First-principles data

| Compound | Symmetry | Case | experiment | Method | Remark | Result |
|---|---|---|---|---|---|---|
| tetragonal LuScO$_{2}$Br$_{2}$ | #99 | -3.6% biaxial strain in the (001) plane | - | PBE+D3(BJ) | - | static permittivity 14.5 |
| orthorhombic SnSiO$_{4}$ | #65 | +0.5% biaxial strain in the (010) plane | - | GGA-PBE | - | calculated band gap 1.76 eV |
| hexagonal BaSrMn$_{2}$O$_{6}$ | #187 | spins ferromagnetic | - | SCAN | - | largest spin moment on one atom 2.718 μB |
| Bi4Se3Te3 | - | sheet | - | GGA-PBE | doubtful | hole mass (harmonic mean over directions) 0.646 m_e |
| orthorhombic Li$_{2}$CoCl$_{4}$ | #65 | - | - | PET-OMat-S (machine-learned potential) | - | volume 19.4 Å³/atom |
| zinc-blende GaSb | - | +1.6% uniaxial strain along [001] | unstrained GaSb (zincblende, F-43m): band gap 0.81 eV (4 K) | LDA | - | calculated band gap 0.00 eV |
| cubic Cu | #225 | - | C44 75.6 GPa (single crystal, 300 K, ultrasonic pulse-echo), Poisson's ratio 0.33 (polycrystal, cast), longitudinal speed of sound 4759 m/s (293 K), transverse speed of sound 2260 m/s, or 2.26 km/s (mean value), Debye temperature 343 K (compiled low-temperature limit) | LDA | - | elastic constant C44 110.1 GPa; Poisson's ratio (Hill average) 0.341; longitudinal speed of sound in a polycrystal 5.496 km/s; transverse speed of sound in a polycrystal 2.697 km/s; elastic Debye temperature 407.5 K |
| rutile (TiO$_{2}$) | - | +3% shear strain between [001] and [100] | unstrained TiO2 (anatase, I41/amd): electron mass 1 m_e (single crystal) | GGA-PBEsol | doubtful | mean electron mass 0.82 m_e |
| monoclinic Ga$_{2}$AlInSe$_{6}$ | #8 | - | - | GGA-PBE | - | hole mass (harmonic mean over directions) 0.807 m_e |
| rhombohedral KMnAl$_{10}$O$_{17}$ | #160 | - | - | PBE+U | - | net moment 0.14 μB/atom |
| tetragonal InGaS$_{2}$ | #123 | - | - | r²SCAN | - | elastic constant C33 140.0 GPa; elastic constant C44 25.74 GPa; Poisson's ratio (Hill average) 0.316; longitudinal speed of sound in a polycrystal 4.601 km/s; transverse speed of sound in a polycrystal 2.385 km/s; elastic Debye temperature 291.7 K |
| cubic LiCuTi$_{4}$S$_{8}$ | #216 | -1% uniaxial strain along [111] | - | GGA-PBE | - | volume 18.2 Å³/atom |
| trigonal Ge$_{5}$Sn$_{3}$ | #156 | -2.4% uniaxial strain along [0001] | - | PBE0 | doubtful: the step to a band edge, which was taken from another method's bands, may not hold here | calculated band gap 0.20 eV |
| trigonal GeBi$_{2}$Sb$_{2}$Te$_{7}$ | #156 | +2% biaxial strain in the (0001) plane | - | HSE06@PBE | doubtful: the step to a band edge, which was taken from another method's bands, may not hold here | calculated band gap 0.34 eV |
| orthorhombic NbNi$_{3}$ | #59 | +2.4% biaxial strain in the (010) plane | - | vdW-DF-cx | - | density of states within about 0.2 eV of the Fermi level 0.664 states/eV per atom; energy relative to the unstrained cell 17.25 meV/atom; mean in-plane stress, positive in tension 9.247 GPa |
| tetragonal Cu$_{3}$In$_{2}$GaSe$_{6}$ | #115 | +0.5% biaxial strain in the (001) plane | - | GGA-PBEsol | - | volume 23.3 Å³/atom |
| orthorhombic Ti$_{2}$TaVO$_{8}$ | #25 | +3% shear strain between [100] and [001] | - | GGA-PBEsol | - | density of states within about 0.4 eV of the Fermi level 0.305 states/eV per atom; spin polarisation near the Fermi level 51.31 %; largest spin moment on one atom 1.300 μB; energy relative to the unstrained cell 2.031 meV/atom; shear stress 1.264 GPa |
| rhombohedral Al$_{2}$NP | #160 | +1.2% biaxial strain in the (0001) plane | - | LDA | - | volume 14.9 Å³/atom |
| monoclinic Ta$_{2}$Re$_{2}$S$_{5}$Te$_{3}$ | #8 | - | - | PBE+D3(BJ) | - | calculated band gap 0.00 eV |
| monoclinic Ni$_{3}$Ag$_{2}$CuSn$_{2}$ | #6 | - | - | GGA-PBEsol | - | density of states within about 0.2 eV of the Fermi level 0.483 states/eV per atom |
| Pb2NbTiO6 | P4/mmm | +3% uniaxial strain along [110], other dimensions held | - | r²SCAN | - | density of states within about 0.2 eV of the Fermi level 0.246 states/eV per atom; spin polarisation near the Fermi level 29.52 %; largest spin moment on one atom 0.415 μB |
| Cr3Si-type Nb$_{3}$Sb | - | +2% biaxial strain in the (111) plane | unstrained Nb3Sb (Pm-3n): volume 18.24 Å³/atom (diffraction) | GGA-PBEsol | - | volume 18.3 Å³/atom |
| orthorhombic Pb$_{3}$Zr$_{2}$TiO$_{9}$ | #38 | at 2 GPa | - | GGA-PBE | - | longest distance from O to its first shell of neighbours 2.162 Å; change in volume -1.757 % |
| cubic Y$_{4}$P$_{2}$Te$_{3}$ | #215 | - | - | PET-MAD-S 1.6 (machine-learned potential) | without LO-TO splitting | top optical phonon 223 cm-1 |
| tetragonal BaCaTi$_{2}$O$_{6}$ | #123 | +1% uniaxial strain along [110] | - | rVV10 | - | mean electron mass 0.61 m_e |
| hexagonal ScBN$_{2}$ | #187 | - | - | LDA | doubtful: it includes the strain energy of another functional's geometry | energy of formation -0.33 eV/atom |
| WVS2Se2 | P3m1 | -1.2% biaxial strain in the (0001) plane | - | rev-vdW-DF2 | - | net moment 0.13 μB/atom |
| Al7P3As2Sb2 | R3m | - | - | GFN1-xTB (tight binding) | without LO-TO splitting | top optical phonon 460 cm-1 |
| Co2Ag2AlAs | P3m1 | +4.5% uniaxial strain along [0001] | - | GGA-PBE | doubtful | net moment 0.00 μB/atom |
| trigonal WAsBr | #164 | - | - | HSE06 | - | calculated band gap 0.00 eV |
| orthorhombic Ti$_{3}$MoN$_{2}$ | #44 | - | - | PET-OMAD-S (machine-learned potential) | - | bulk modulus 195 GPa |
| tetragonal Sc$_{3}$V$_{3}$Tl$_{2}$C$_{2}$ | #115 | - | - | GGA-PBE | - | density of states within about 0.2 eV of the Fermi level 0.557 states/eV per atom; spin polarisation near the Fermi level -6.55 %; largest spin moment on one atom 1.073 μB |